Simulation summary

crystal; symmetry; case; theory; remark; result; measured
Mn3Cu; Pmmn, orthorhombic; -; PBEsol; doubtful; "length of lattice vector a 3.990 Å; b 4.964 Å; lattice constant c 4.316 Å; ρ 8.871 g cm⁻³; mean nearest-neighbor separation 2.445 Å; shortest Mn–X distance (X in the first shell) 2.439 Å"; -
Cu4ZnHgSn2Se6Te2; Cm, monoclinic; uniaxially strained by +1.5% along [010]; r2SCAN; -; "length of lattice vector a 11.58 Å; b 8.415 Å; lattice constant c 8.339 Å; ρ 6.077 g cm⁻³; mean nearest-neighbor separation 2.482 Å; shortest Sn–X distance (X in the first shell) 2.573 Å"; -
TiIrSi; Pnma; at 15 GPa; r2SCAN; -; "length of lattice vector a 6.113 Å; b 3.780 Å; lattice constant c 7.103 Å; ρ 10.85 g cm⁻³; mean nearest-neighbor separation 2.433 Å; shortest Si–X distance (X in the first shell) 2.334 Å"; -
Hf2Zr2Se7Te; Pm, monoclinic; uniaxially strained by -0.75% along [100]; HSE06+D3; -; "length of lattice vector a 6.491 Å; b 3.795 Å; lattice constant c 12.84 Å; ρ 6.405 g cm⁻³; mean nearest-neighbor separation 2.676 Å; shortest Hf–X distance (X in the first shell) 2.641 Å"; -
Ta3Zr2Fe2; C2/m, monoclinic; biaxially strained by -1.2% in the (001) plane; r2SCAN; -; "length of lattice vector a 10.43 Å; b 3.094 Å; lattice constant c 7.929 Å; ρ 11.52 g cm⁻³; mean nearest-neighbor separation 2.485 Å; shortest Zr–X distance (X in the first shell) 2.599 Å"; -
tetragonal BiFeO3; -; -; r2SCAN+rVV10; -; "length of lattice vector a 3.713 Å; lattice constant c 4.694 Å; ρ 8.026 g cm⁻³; mean nearest-neighbor separation 1.984 Å"; BiFeO3 (rhombohedral R3c): density = 8.33 g/cm³ (powder, X-ray density, XRD Rietveld)
BaSi7P10; P1; -; r2SCAN; -; "length of lattice vector a 6.211 Å; b 8.148 Å; lattice constant c 8.196 Å; ρ 2.880 g cm⁻³; mean nearest-neighbor separation 2.294 Å"; a = 6.154, b = 8.042, c = 8.14 Å (single crystal, single-crystal X-ray diffraction, on the paper's own axes)
Tl2SnF2Cl4; C2/m, monoclinic; biaxially strained by +2% in the (001) plane; r2SCAN+rVV10; -; "length of lattice vector a 9.192 Å; b 10.05 Å; lattice constant c 6.614 Å; ρ 5.312 g cm⁻³; mean nearest-neighbor separation 2.392 Å; shortest Tl–X distance (X in the first shell) 2.899 Å"; -
HfZrTi2Se2Te6; Pm, monoclinic; -; rev-vdW-DF2; -; "length of lattice vector a 6.581 Å; b 3.784 Å; lattice constant c 13.01 Å; ρ 6.607 g cm⁻³; mean nearest-neighbor separation 2.701 Å; angle between the a and c axes of the conventional cell 90.03 deg"; -
CdSiN2; I-42d, tetragonal; biaxially strained by -2.4% in the (001) plane; HSE06; -; "length of lattice vector a 4.680 Å; lattice constant c 8.441 Å; ρ 6.055 g cm⁻³; mean nearest-neighbor separation 1.867 Å; shortest Cd–X distance (X in the first shell) 2.246 Å; maximum distance from Cd to its first-shell neighbors 2.246 Å"; -
Cs2Lu2Bi2S; I4/mmm, tetragonal; -; r2SCAN; -; "length of lattice vector a 5.179 Å; lattice constant c 19.84 Å; ρ 6.652 g cm⁻³; mean nearest-neighbor separation 3.074 Å; shortest S–X distance (X in the first shell) 2.590 Å; maximum distance from S to its first-shell neighbors 2.590 Å"; -
Hf8NiCu3; P4/mmm, tetragonal; -; r2SCAN; -; "length of lattice vector a 3.156 Å; lattice constant c 21.98 Å; ρ 12.73 g cm⁻³; mean nearest-neighbor separation 2.809 Å"; -
MnCoPtAl; F-43m, cubic; -; PBEsol; -; "length of lattice vector a 5.911 Å; ρ 10.80 g cm⁻³; mean nearest-neighbor separation 2.560 Å; shortest Al–X distance (X in the first shell) 2.560 Å; maximum distance from Al to its first-shell neighbors 2.560 Å"; -
Pu3Al; P4mm, tetragonal; biaxially strained by +2.4% in the (001) plane; PBEsol; -; "length of lattice vector a 4.671 Å; lattice constant c 3.600 Å; ρ 16.05 g cm⁻³; mean nearest-neighbor separation 2.654 Å; shortest Al–X distance (X in the first shell) 2.917 Å; maximum distance from Al to its first-shell neighbors 3.373 Å"; unstrained Pu3Al (SrPb3 type, P4/mmm): density = 13.45 g/cm³ (X-ray diffraction)
Cu3Au-type Ni3In; -; ferromagnetic configuration; r2SCAN; -; "length of lattice vector a 3.702 Å; ρ 9.519 g cm⁻³; mean nearest-neighbor separation 2.618 Å"; Ni3In (Pm-3m): a = 3.75 Å (powder)
Ag3PS4; I-42m, tetragonal; -; HSE06; -; "length of lattice vector a 5.691 Å; lattice constant c 10.87 Å; ρ 4.557 g cm⁻³; mean nearest-neighbor separation 2.248 Å; shortest P–X distance (X in the first shell) 2.050 Å; maximum distance from P to its first-shell neighbors 2.050 Å"; -
Pd6Ag2B; Fm-3m, cubic; -; r2SCAN; -; "length of lattice vector a 8.106 Å; ρ 10.79 g cm⁻³; mean nearest-neighbor separation 2.246 Å"; -
CO2; Pnma; at 0.5 GPa; HSE06+D3; -; "length of lattice vector a 8.991 Å; b 5.185 Å; lattice constant c 3.715 Å; ρ 1.688 g cm⁻³; mean nearest-neighbor separation 1.162 Å; shortest C–X distance (X in the first shell) 1.162 Å"; CO2 (cubic, Pa-3) at ambient pressure: density = 1.56 g/cm³ (194 K)
MgHf3N4; I4/mmm, tetragonal; -; r2SCAN; -; "length of lattice vector a 4.464 Å; lattice constant c 8.975 Å; ρ 11.44 g cm⁻³; mean nearest-neighbor separation 2.227 Å; shortest Mg–X distance (X in the first shell) 2.218 Å; maximum distance from Mg to its first-shell neighbors 2.232 Å"; -
Ni2CuIn5; Imm2; at 8 GPa; r2SCAN; doubtful: the k-mesh, or the interpolation on it, may be too coarse; "length of lattice vector a 2.997 Å; b 4.184 Å"; -
defect chalcopyrite HgIn2Te4; -; -; PBEsol; -; "length of lattice vector a 6.236 Å; lattice constant c 12.40 Å; ρ 6.476 g cm⁻³; mean nearest-neighbor separation 2.812 Å"; a = 6.18, c = 12.3 Å, density = 6.34 g/cm³ (defect chalcopyrite, 298 K)
Ge2Sn4Se5Te; P3m1, trigonal; -; r2SCAN; -; "length of lattice vector a 4.167 Å; lattice constant c 21.74 Å; ρ 5.803 g cm⁻³; mean nearest-neighbor separation 2.814 Å; shortest Te–X distance (X in the first shell) 2.833 Å; maximum distance from Te to its first-shell neighbors 3.383 Å"; -
LaCrGe3; P63/mmc, hexagonal; -; PBE; -; "length of lattice vector a 6.211 Å; lattice constant c 5.755 Å"; a = 6.198, c = 5.765 Å (polycrystal, 295 K, powder X-ray diffraction)
Mn2Co3Pt4Ni3; P2/m, monoclinic; biaxially strained by +3% in the (001) plane; PBEsol; -; "length of lattice vector a 5.409 Å; b 2.731 Å; lattice constant c 10.64 Å; ρ 13.58 g cm⁻³; mean nearest-neighbor separation 2.552 Å; shortest Ni–X distance (X in the first shell) 2.531 Å"; -